Calculated properties

* fcc Ir (space group Fm-3m), Y substituting for Ir, 1 in 27: DFT (PBEsol) substitution energy -0.17 eV
* Li4OsH6 (space group R-3c), Rh_Os center, 1 in 4: optB88-vdW (remark: doubtful) net spin moment of the cell 0.407 μB, largest spin moment on one atom 0.113 μB
* hexagonal NbSi2(0001) surface, 8.8 Å film: DFT (r2SCAN) work function 4.00 eV; vs measured: NbSi2 (P6222): work function = 4.19 eV (298 K)
* TaWMoP3 (space group R3), Ti_Ta center, 1 in 4: r²SCAN+SOC substitution energy -0.74 eV
* PtV2S6, Ti_V center in a sheet, 1 in 6: vdW-DF2 (remark: doubtful) work function 6.02 eV
* CoPt3(111) surface (space group Pm-3m), 6.6 Å film: DFT (r2SCAN) (remark: doubtful) magnetic moment 0.79 μB per atom
* LaPdHg (space group P31m), Co_Pd center (next to 6 Hg and 3 La), 1 in 9: DFT (PBEsol) density of states within about 0.4 eV of the Fermi level 0.716 states/eV per atom, spin polarisation near the Fermi level -3.26 %, net spin moment of the cell 0.334 μB, largest spin moment on one atom 0.393 μB
* Fe3Si (space group P63/mmc): HSEsol density of states within about 0.2 eV of the Fermi level 0.318 states/eV per atom, spin polarisation near the Fermi level -20.35 %, largest spin moment on one atom 2.715 μB; vs measured: Fe3Si (DO3 ordered, Fm-3m): ordered moment = 1.35 μB (for Fe, polarized neutron diffraction)
* Cr2GaC (space group R3m): DFT (PBEsol) (remark: without LO-TO splitting) highest zone-center phonon 693 cm⁻¹
* Sc2PBi(11-20) surface (space group R-3m), 3.8 Å film: r²SCAN+SOC ionization energy 4.61 eV
* SrInClBr2 (space group P21/m), (010) surface, 14.1 Å film: r²SCAN+SOC ionization energy 5.79 eV
* CaPtGe (space group P21/c), Al_Ge center, 25% Al: hybrid DFT (HSE06) density of states within about 0.4 eV of the Fermi level 0.250 states/eV per atom